CaSn2O3 (Pnma) | r2SCAN+rVV10 | Λ at κ_cum/κ_L = 0.5 (r2SCAN phonon BTE, 300 K) 71.9 nm | four-phonon contribution to the total scattering rate of heat-carrying phonons at room temperature (BTE, r2SCAN) 7.0 %
irarsite (IrAsS) (P213, #198) | r²SCAN | m*_e along the lightest axis 0.71 m_e | electron effective mass in the heaviest direction 0.71 m_e | splitting between the lowest and next conduction bands at the conduction band minimum 0.58 eV | smallest vertical gap to the next band up among states near the conduction band edge 0.41 eV | splitting between the spin-up and spin-down conduction band minima 0.00 eV | smallest principal effective mass of holes 0.63 m_e
Ti2InN MAX phase, spin-orbit: if heavy | isotropic Eliashberg theory in r2SCAN | superconducting transition temperature from isotropic Eliashberg theory 1.1 K [expt.: superconducting temperature 7.3 K (Cr2AlC type, polycrystal, resistivity)]
C1 Nb3 Si1 (Cmcm, #63) | r2SCAN+rVV10 | total magnetic moment per atom 0.00 Bohr magnetons per atom
As3 In4 S1 (I-42m, #121) | r²SCAN | r2SCAN London penetration depth λ_L in the clean limit, including any SOC correction 71 nm | coherence length ξ of the defect-free superconductor from r2SCAN, with any correction for spin-orbit interaction 1773 nm | twice the first moment of the Eliashberg function α²F(ω) 98.9 meV² | logarithmic moment ω_log of the Eliashberg spectral function at the r2SCAN level, after any spin-orbit correction 9.1 meV
tarbuttite (zinc hydroxyphosphate) | r²SCAN | κ_L along a at room temperature (BTE, r2SCAN) 3.98 W/m-K | lattice thermal conductivity along the b axis at room temperature (BTE, r2SCAN) 4.08 W/m-K | c-axis κ_lat at room temperature from first-principles Boltzmann transport (r²SCAN) 3.10 W/m-K | Λ at κ_cum/κ_L = 0.5 (r2SCAN phonon BTE, 300 K) 38.8 nm | average LTC at room temperature excluding isotope scattering, from r2SCAN Boltzmann transport calculations 3.62 W/m-K | four-phonon contribution to the total scattering rate of heat-carrying phonons at room temperature (BTE, r2SCAN) 10.1 %
Ge4 Hf3 Ni4 (Immm, #71) | the Boltzmann equation for a metal (on r2SCAN's electron-phonon coupling, with PBEsol's spin-orbit correction) | r2SCAN electron mean free path at room temperature, including any spin-orbit correction 11.8 nm | intrinsic (phonon-limited) resistivity ρ at room temperature 45.50 micro-ohm cm | r2SCAN resistivity of a square wire of width 8 nm at room temperature, including any spin-orbit correction 54.8 micro-ohm cm | electron transport relaxation time τ_tr at room temperature (Drude model, r2SCAN, incl. any SOC correction) 24.2 fs | ρ_max/ρ_min over directions (r2SCAN, SOC-corrected where applicable) 5.27 | electrical resistivity due to phonon scattering at room temperature in the direction of highest conductivity (r²SCAN plus any spin-orbit coupling correction) 28.48 micro-ohm cm
Mo1 V5 (P-3m1, #164) | r²SCAN | ΔH_f -0.06 eV/atom
La3 Mg1 N1 (Pm-3m, #221) | GGA-PBEsol | calculated electronic band gap 0.00 eV
Cu3 La4 Sb8 (I-42m, #121) | r²SCAN | total magnetic moment per atom 0.00 Bohr magnetons per atom
Se1 Ta1 Ti1 (P4/nmm, #129) | r²SCAN | B_0 55 GPa
Bi3 P1 S2 (C2/c, #15) | r2SCAN+rVV10 | principal plasma energy ratio ħω_p,mid/ħω_p,max 0.78 | planar-surface α_s 37 % | daylight transmittance at a film thickness of 200 nm 0.00 % | negative of the ratio of the real to the imaginary part of the permittivity at 555 nm 0.00 | R(555 nm) 59 % | absolute reflectance anisotropy between polarizations at 555 nm 5 points
cubic barium stannate (Pm-3m, #221) | HSE06 | calculated lowest direct bandgap 2.95 eV | calculated E_g^SOC 2.51 eV [expt.: smallest direct gap 3.5 eV (cubic perovskite, approximate), band gap 3.17 eV (cubic perovskite, single crystal, 5 K, optical absorption)]
Rh4Zn3Sn (Im-3m) | r²SCAN | B_0 195 GPa
EuRu2As2 (I4/mmm) | time-dependent r2SCAN | main EELS peak energy (TDDFT) 20.4 eV
indium beta-alumina (InAl11O17) | HSE06 | total magnetic moment per atom 0.00 Bohr magnetons per atom
full-Heusler Co2HfGa | r²SCAN | ΔH_f -0.46 eV/atom
In3 Te2 (R-3m, #166) | vdW-DF3-opt2 | ΔH_f -0.26 eV/atom
Bi1 C1 Y3 (Pm-3m, #221) | r²SCAN | cell volume per atom 23.8 Å3/atom
Ga2 O7 Si2 (P21/c, #14) | r2SCAN+rVV10 | ΔH_f -2.60 eV/atom
magnesium germanium arsenide (I-42d, #122) | HSE06 | calculated lowest direct bandgap 1.51 eV
In5 O12 Y3 (Ia-3d, #230) | r²SCAN | crystallographic density D_x 6.24 g/cm³ | energy relative to competing phases 105 meV atom⁻¹ | cohesive energy per atom 5.43 eV/atom
SiS (Pnma) | HSE06 | calculated lowest direct bandgap 1.38 eV
PrAgAl2 (R-3m), (10-17) surface | r²SCAN | surface energy per unit area 1.24 J m⁻²
double perovskite Ba2NiMoO6(331) surface | r2SCAN+U (remark: may be polar) | surface energy per unit area 1.17 J m⁻²
O7 Sc2 Zr2(132) surface (C2/m, #12) | r²SCAN | surface energy per unit area 0.99 J m⁻²
As1 P1 Sn1 Zn1 (I212121, #24) | a model fitted to full electron-phonon transport (PBEsol, on bands fitted to HSE06's) | optimal orientation-averaged n-type S²σ from a model fitted to full e-ph matrix elements 28 μW/(cm K²)
Cs1 F2 Na1 (P4/nmm, #129) | r2SCAN+rVV10 | cell volume per atom 19.1 Å3/atom
Cl1 Fe2 O4 P1 (C2/c, #15) | r2SCAN+U with the gap of HSE06, with independent particles | imaginary part of the film's refractive index at 365 nm 0.00 | n (film, λ = 365 nm) 1.88
O3 Sr1 Zn2 (Cmc21, #36) | HSEsol | calculated electronic band gap 3.29 eV
ScTi9N10 (P-1) | r²SCAN | rigidity modulus 198 GPa | E-modulus 482 GPa
praseodymium orthovanadate (I41/amd, #141) | r2SCAN, at 300 K with vibrations | equilibrium volume at room temperature (r2SCAN + phonons) 14.94 Å3/atom